When tetragonal perovskite barium titanium oxide is calculated with GW (G0W0@LDA), the computed band gap is 3.4 eV. Experimentally, it has a band gap of 3.4 eV.
We ran PBEsol on PtTl4 in Im-3m (at 3 GPa) and found that its computed band gap is 0.0 eV.
We ran PBE on a sheet of PbBr<sub>2</sub> (lead dibromide) and found that its computed band gap is 2.7 eV.
When Sr<sub>2</sub>AlNbO<sub>6</sub> (strontium aluminum niobate) in P4/mmm is calculated with HSE06@PBE, the computed band gap is 2.5 eV.
We ran PBE on Sr2SnTiO6 in I4/m and found that its computed band gap is 2.6 eV.
We ran B3LYP on rock-salt MgS in Fm-3m (+3.6% shear strain between [001] and [110]) and found that its computed band gap is 4.0 eV.
We ran PBE on Cu3AgBr4 in P-43m (+2% biaxial strain in the (001) plane, other dimensions held) and found that its computed band gap is 0.3 eV.
We ran optB88-vdW on BaB<sub>2</sub>ZrO<sub>6</sub> in R-3 and found that its computed band gap is 4.4 eV.
We ran HSE06 on ordered Sc<sub>0.25</sub>In<sub>0.375</sub>Al<sub>0.375</sub>N in Cmm2 (shear strain of +2.25% between the [100] and [001] directions) and found that its computed band gap is 2.6 eV.
When 2H-silver cobaltite in P6<sub>3</sub>/mmc (+2.25% (0001) biaxial strain, out-of-plane dimension fixed) is calculated with HSE06 (remark: doubtful: the step to a band edge, which was taken from another method's bands, may not hold here), the computed band gap is 2.6 eV.
We ran LDA on AuIn<sub>2</sub> in Fm-3m ((001)-plane biaxial strain: +0.5%) and found that its computed band gap is 0.0 eV. In experiments on unstrained AuIn2 (Fm-3m), the band gap is 0 eV (a metal, no gap).
When BaTi<sub>2</sub>SnO<sub>6</sub> in P4/mmm is calculated with HSE06, the computed band gap is 2.5 eV.